Simulation summary

crystal  symmetry  system  expt.  theory  result
monoclinic Ti3WSi4  Pm, #6  -  -  r²SCAN+rVV10  computed band gap 0.00 eV
natroxalate (NaCO2)  -  +0.5% strain applied along the [010] axis  unstrained NaCO2 (P21/c): volume = 11.71 Å³/atom (140 K, diffraction)  WC  volume 11.9 Å³/atom
rhombohedral In2TeP  R-3m, #166  -  -  DFT (PBEsol)  density of states within about 0.2 eV of the Fermi level 0.218 states/eV per atom; mean Fermi velocity 11.25 10⁵ m/s
orthorhombic Mg2ZnO3  Pmmm, #47  external pressure of 4.5 GPa  -  DFT (PBEsol)  lowest optical phonon at the zone centre (negative if imaginary) 129.2 cm⁻¹; mean electronic relative permittivity 3.784; long-wavelength refractive index (mean over directions) 1.945
cubic SrTiO3  Pm-3m, #221  -4.5% isotropic strain within the (111) plane  unstrained SrTiO3 (Pm-3m): volume = 11.91 Å³/atom (diffraction)  rigid-ion Morse (force field)  volume 11.3 Å³/atom
CoCu  P-6m2  +0.8% biaxial strain in the (10-10) plane  -  CHGNet 0.3.0 (machine-learned potential)  volume 11.5 Å³/atom
1T'-TaTe2  -  +2% strain applied along the [100] axis  -  DFT (r2SCAN)  density of states within about 0.2 eV of the Fermi level 0.324 states/eV per atom
FePd3  Pm-3m  on the lattice of FeCo3  unstrained FePd3 (phase not stated): saturation moment per atom = 1.09 μB (atomically ordered, extrapolated to 0 K and infinite field, magnetic induction)  DFT (r2SCAN)  net magnetic moment 1.06 μB/atom